Computed values

orthorhombic WTaO4 (No. 65) was studied in PBEsol, where its average DOS within approximately ±0.2 eV of the Fermi level equals 0.443 states/eV per atom. Within PBE, trigonal PdCo2 (No. 164) ((0001) plane strained biaxially by -2%) is found to have a net magnetization of 1.2 μ_B/atom. cubic VP (No. 225) was studied in HSEsol (remark: doubtful), where its calculated energy band gap equals 0.0 eV. tetragonal Pt2Fe3 (No. 123) (NM calculation) was studied in LDA, where its average DOS within approximately ±0.4 eV of the Fermi level equals 1.840 states/eV per atom. orthorhombic SnSrRb2IBr5 (No. 47) (under 0.5 GPa pressure) was studied in PET-MAD-S 1.6+D3(BJ) (machine-learned potential), where its V/N equals 40 Å³ per atom. Within HSE06@PBE, trigonal Ba2OTe (No. 156) is found to have a calculated energy band gap of 2.0 eV. In experiments on Ba2OTe (P4/nmm), the optical gap is 2.93 eV (for light polarised perpendicular to c, at an unstated temperature, by optical absorption, on a thin flake of a single crystal). tetragonal SnHgNd2O6 (No. 123) was studied in PBEsol, where its V/N equals 14 Å³ per atom. Within rev-vdW-DF2, trigonal NiCl2 (No. 164) is found to have a cell parameter a of 3.453 Å, a c-axis lattice parameter of 5.633 Å, a mass per unit volume of 3.701 g/cm³ and an average nearest-neighbor distance ⟨dNN⟩ of 2.385 Å. In experiments on NiCl2 (R-3m), the density is 3.55 g/cm³. Within r2SCAN, Cr2AlC MAX phase (P63/mmc) (at 3 GPa) is found to have a calculated energy band gap of 0.0 eV. Experiment gives Cr2AlC (MAX phase, P63/mmc) at ambient pressure a band gap of 0 eV (a metal, no gap). Within PET-OMat-S (machine-learned potential), ZrRuNiSi2 (I-4m2) (remark: without LO-TO splitting) is found to have a top zone-centre optical mode of 489 1/cm. orthorhombic MnLaSi2 (No. 63) ((010) plane strained biaxially by +2%) was studied in PBEsol, where its maximum distance from Mn to its first-shell neighbors equals 2.403 Å and its strain perpendicular to the (010) plane equals -1.548 %. ZnSe2 (P63/mmc) was studied in LDA, where its V/N equals 19 Å³ per atom.